First-principles data

compound & symmetry & case & experiment & theory & remark & highest-frequency Γ mode without LO–TO splitting [cm^-1] \\
\hline
WMoS2Te2 & P-6m2 & - & - & rev-vdW-DF2 & without LO-TO splitting & 423 \\
gallium arsenide GaAs & - & - & highest zone-centre phonon 267.5 cm⁻¹ (zone-centre TO phonon) & GGA-PBEsol & without LO-TO splitting & 268 \\
Y$_{2}$PtZn intermetallic & P4/mmm & - & - & r²SCAN & without LO-TO splitting & 188 \\
1T-HfSe$_{2}$ & - & -1.5% uniaxial strain along [11-20] & - & DFT-LDA & without LO-TO splitting & 222 \\
Ge1 O8 Si3 & C2/m & -0.8% biaxial strain in the (001) plane & - & GGA-PBEsol & without LO-TO splitting & 906 \\
hafnium tantalum carbide HfTa$_{4}$C$_{5}$ & Immm & - & - & MACE-MPA-0 (machine-learned potential) & without LO-TO splitting & 638 \\
GaSc3N4 & Pmm2 & at 4 GPa & - & GGA-PBE & without LO-TO splitting & 662 \\
YGa2AlN4 & Pm & - & - & PET-OMAD-S (machine-learned potential) & without LO-TO splitting & 724 \\